Ni6Pd2Sn3Sb (Pmm2) by vdW-DF2 => cell volume per atom 18.3 Å^3/atom
VO2 (I4/m) by PBEsol+DMFT => highest long-lived on-site d-electron moment in the paramagnetic (PM) phase 0.714 Bohr magnetons, largest instantaneous d-shell magnetic moment 1.586 Bohr magnetons, mass enhancement factor 2.072
SrGa2S4 (Cccm, No. 66), Na dopant on a Sr site (NaSr), substituted fraction x = 1/4 by HSE06 => calculated largest energy gap near the Fermi level 3.726 eV, calculated occupied-unoccupied gap 0.000 eV; vs lab value: undoped SrGa2S4 (orthorhombic layered, Fddd): band gap 3.93 eV (powder, UV-vis-NIR diffuse reflectance)
BaPdGeSi2 (I4mm), (100) surface, 4.4 Å film by optPBE-vdW => workfunction 3.69 eV
CaRu2P2 (I4/mmm, No. 139), Sr dopant on a Ca site (SrCa), substituted fraction x = 1/5 by HISS => electronic density of states near the Fermi level (within about 0.4 eV) 0.193 states/eV per atom
NiMn (P2/m, No. 10) by HSE06 => total magnetic moment per atom 2.24 μB/atom
Sr2Au2Bi (Cmmm, No. 65) by GGA-PBEsol => cell volume per atom 27.3 Å^3/atom
Mg2HfGa5 (C2/m, No. 12), Sn dopant on a Ga site (SnGa) (next to 8 Ga and 4 Hf), substituted fraction x = 1/20 by LDA (VWN) => electronic density of states near the Fermi level (within about 0.4 eV) 0.400 states/eV per atom
(10-11) Ni3Ti-type ZrPd3 surface, slab thickness = 9.7 Å by OFR2 (remark: doubtful: it includes the strain energy of another functional's geometry) => surface energy per unit area 2.26 J/m2
(110) CaZn surface (Pm-3m, No. 221), slab thickness = 5.1 Å by GGA-PBEsol => electronic density of states near the Fermi level (within about 0.2 eV) 0.747 states/eV per atom
Y4ScAu5 (P4/mmm), (110) surface, 4.9 Å film by r²SCAN => surface energy per unit area 1.09 J/m2
KTaO3 (Pm-3m), Ag substituting for Ta, 25% Ag by WC (remark: doubtful: the moment doesn't fit the electron count, so bands are partly filled on this k-mesh) => total spin magnetic moment of the cell 0.712 Bohr magnetons, largest local spin magnetic moment μ_spin 0.090 Bohr magnetons
In2GaSb3 (P3m1, No. 156), neutral In-on-Sb antisite (InSb) (site 4 of 6), 36-atom supercell by r²SCAN => calculated occupied-unoccupied gap 0.000 eV
(110) Fe4Co3PtNi2 surface (P4mm, No. 99), slab thickness = 4.0 Å by HSE06 => workfunction 4.70 eV
(001) Pt4Ag surface (C2/m, No. 12), slab thickness = 17.9 Å by GGA-PBEsol => workfunction 5.79 eV
YB2C (Pbam, No. 55) by LDA (remark: doubtful: it includes the strain energy of another functional's geometry) => E_f -0.61 eV atom⁻¹
(11-20) Ta2MoCrN4 surface (P-6m2, No. 187), slab thickness = 4.2 Å by HSE06 (remark: doubtful: it includes the strain energy of another functional's geometry) => surface energy per unit area 2.43 J/m2
Pd5Ag4 (I4/mmm, No. 139) by r²SCAN => cell volume per atom 15.9 Å^3/atom
YZnPS, neutral P-on-S antisite (PS) in a sheet, 32-atom supercell by LDA (remark: doubtful: the moment doesn't fit the electron count, so bands are partly filled on this k-mesh) => total spin magnetic moment of the cell 0.777 Bohr magnetons, largest local spin magnetic moment μ_spin 0.173 Bohr magnetons
Te$_{4}$O$_{9}$ (R$\bar{3}$, no. 148), Au-on-Te substitution (6-fold site), 1 in 8 by HSE06+D3(BJ) (remark: doubtful: it includes the strain energy of another functional's geometry) => ΔE_sub 7.74 eV
Nb2Cu, (101) slab, thickness ≈ 8 Å by r²SCAN => workfunction 4.15 eV
(100) PtAu3In2 surface (C2/m, No. 12), slab thickness = 6.3 Å by LDA (remark: doubtful: it includes the strain energy of another functional's geometry) => surface energy per unit area 1.33 J/m2
CuAgZnGeSe4 (C2, No. 5) by PBE0 (remark: doubtful: it includes the strain energy of another functional's geometry) => E_mix (ref. Ag2ZnGeSe4 and Cu2ZnGeSe4, both I-42m) 7.350 meV/atom
Ga2AlAsSe3 (Cm), Hg substituting for Al, 1 in 6 by GGA-PBEsol => calculated occupied-unoccupied gap 0.000 eV
Co3PdFe (Cmcm, No. 63) by BEEF-vdW => total magnetic moment per atom 1.58 μB/atom
Y2SSeH2 (P-3m1) by r²SCAN => harmonic average of the effective mass of holes over crystal directions 0.261 m0
W3MoS5Te3 (P3m1), Sb substituting for Te (site 1 of 3), 1 in 9 by vdW-DF3-opt2 => calculated occupied-unoccupied gap 0.000 eV
ScBi3Sb2Te9 (P3m1, No. 156) by LDA => calculated largest energy gap near the Fermi level 0.344 eV, calculated occupied-unoccupied gap 0.344 eV
(10-11) SrOs2O6 surface (P-31m, No. 162), slab thickness = 3.4 Å by HSE06 => calculated electronic band gap 0.54 eV
CsKSeF6 (P312, No. 149), neutral H in an interstitial position (H_i), 27-atom supercell, elemental reference states by GGA-PBEsol => E_form 2.31 eV
(100) KMnTe2 surface (I-4m2, No. 119), slab thickness = 8.5 Å by HSE06 => electronic density of states near the Fermi level (within about 0.2 eV) 0.180 states/eV per atom, spin polarization P close to the Fermi level 98.71 %, largest local spin magnetic moment μ_spin 4.363 Bohr magnetons
NbPt3, (100) slab, about 9 Å thick, with nickel in place of the outermost platinum by r²SCAN => electronic density of states near the Fermi level (within about 0.2 eV) 0.661 states/eV per atom